DFT results

Compound, Space group, System, measured, Functional, Remark, Result
GaTe, R-3m, -, GaTe (C2/m): volume 29.94 Å³/atom (diffraction), HSE06+D3(BJ), -, volume per atom 28.9 A^3/atom
K₂LaAgI₆, No. 164, -, -, vdW-DF3-opt1, -, volume per atom 41.5 A^3/atom
HfZrIr₄Ga₂, No. 65, -, -, r2SCAN, -, calculated density 15.59 g/cm3; average nearest-neighbour interatomic distance 2.751 Å; a 5.931 Å; unit-cell parameter b 7.135 Å; lattice parameter c 5.931 Å; average distance d_avg from Hf to the 12 nearest atoms 2.821 Å
A15 V₃Au, -, -, V3Au (Pm-3m): volume 15.57 Å³/atom (diffraction), MACE-MPA-0 (machine-learned potential), -, volume per atom 14.6 A^3/atom
Hf₂ZrSe₂Te₄, No. 156, -, -, rVV10, -, average DOS within approximately ±0.2 eV of the Fermi level 0.235 states/eV per atom; GH 19.42 GPa; Hill Young's modulus EH 48.01 GPa; c11 79.02 GPa; c12 16.85 GPa; c13 13.21 GPa
LuWO₄, No. 65, -, -, PBEsol, -, calculated density 9.409 g/cm3; average nearest-neighbour interatomic distance 1.988 Å; a 6.726 Å; unit-cell parameter b 6.850 Å; lattice parameter c 3.239 Å; average distance from the Lu site to its 6 nearest neighbors 2.192 Å
VPdS2, P-6m2, -, -, PBEsol, -, volume per atom 15.2 A^3/atom
BaCaIrAgN, No. 74, -, -, r2SCAN, -, calculated density 7.289 g/cm3; average nearest-neighbour interatomic distance 2.511 Å; a 7.535 Å; unit-cell parameter b 7.617 Å; lattice parameter c 7.804 Å; average distance d_avg from Ba to the 2 nearest atoms 2.847 Å
Ba₆HfO₈, No. 225, at 4 GPa, -, PBEsol, -, volume per atom 19.3 A^3/atom
PbZn₃TeSSe₂, No. 8, -, -, HSE06, -, average distance d_avg from S to the 3 nearest atoms 2.380 Å; average distance d_avg from Te to the 3 nearest atoms 2.701 Å
SrMgAu2Si2, P-3m1, on the lattice of SrMgCu2Si2, -, LDA, -, average DOS within approximately ±0.2 eV of the Fermi level 0.336 states/eV per atom
YTi₂Rh₃, No. 123, -, -, MS-B86bl, -, volume per atom 16.6 A^3/atom
CrCo₂In Heusler alloy, -, on the lattice of TiCo2In, -, PBEsol, without LO-TO splitting, highest phonon wavenumber at q = 0 (without LO–TO splitting) 219 cm⁻¹
TiSi2-type TiGe₂, -, -0.5% uniaxial strain along [001], -, TASK, -, average DOS within approximately ±0.2 eV of the Fermi level 0.303 states/eV per atom
Li4Cl3Br, Pm-3m, -, -, r2SCAN+D3(BJ), -, volume per atom 17.2 A^3/atom
ZrMoSe₃Te, No. 156, +1.5% shear strain between [1-100] and [0001], -, HSE06, -, computed energy gap 0.00 eV
Mg₂NiAl₃, No. 194, -, -, r2SCAN, -, ρ(300 K) 10.8 μΩ-cm
Cs₂KNb₃O₉, No. 156, -, -, LDA, doubtful: it includes the strain energy of another functional's geometry, mixing enthalpy with respect to R3m KNbO₃ and R3m CsNbO₃ 15.05 meV atom⁻¹
SrPbHf₂O₆, No. 44, +2% uniaxial strain along [001], -, r2SCAN, without LO-TO splitting, highest phonon wavenumber at q = 0 (without LO–TO splitting) 802 cm⁻¹
InSbS₃, No. 36, +2.4% uniaxial strain along [010], -, PET-OMat-S+D3(BJ) (machine-learned potential), without LO-TO splitting, highest phonon wavenumber at q = 0 (without LO–TO splitting) 315 cm⁻¹
NiAs-type PtSn, -, -, -, BLYP, -, average DOS within approximately ±0.2 eV of the Fermi level 0.470 states/eV per atom; average Fermi velocity 8.078 10⁵ m/s
MgCd₄S₂Se₃, No. 160, -, -, TM, -, hole effective mass (harmonic mean over directions) 0.310 m_e
TiNbGa₂As₂, No. 99, -, -, HSE06, -, ΔEf -0.53 eV per atom
CdCuSb₂, No. 38, on the lattice of AuCuSb2, -, r2SCAN, -, "average DOS within approximately ±0.2 eV of the Fermi level 0.300 states/eV per atom; average Fermi velocity 11.08 10⁵ m/s; unscreened plasma energy averaged over polarisation directions 6.983 eV; product of resistivity and electron mean free path, averaged over directions 12.76 10⁻¹⁶ Ω m²"
ZnIn₂Se₄, No. 160, -, -, vdW-DF-cx, -, bulk modulus B 49 GPa
SrCaZnN₂, No. 107, -, -, N12-SX, -, computed energy gap 1.78 eV
Ba₂SeH₂, No. 139, -0.5% biaxial strain in the (100) plane, -, WC, -, volume per atom 23.2 A^3/atom
Ga₂AlN₃, No. 119, "-2.25% biaxial strain in the (110) plane, other dimensions held", -, SevenNet-0 (machine-learned potential), -, E_strained − E_unstrained 15.30 meV atom⁻¹; average in-plane stress (tensile positive) -10.03 GPa
Mg₃Hg₂Se₅, No. 160, -, -, PBEsol, without LO-TO splitting, highest phonon wavenumber at q = 0 (without LO–TO splitting) 304 cm⁻¹
MoSiB₄, No. 191, -, -, r2SCAN, -, calculated density 5.223 g/cm3; average nearest-neighbour interatomic distance 1.963 Å; a 2.992 Å; lattice parameter c 6.859 Å; average distance from the Si site to its 12 nearest neighbors 2.434 Å
TaGe, No. 198, -, -, PBEsol, -, ρ(300 K) 19.8 μΩ-cm
Au₂MnZrSe₄, No. 42, -, -, PET-OMat-S+D3(BJ) (machine-learned potential), -, volume per atom 25.7 A^3/atom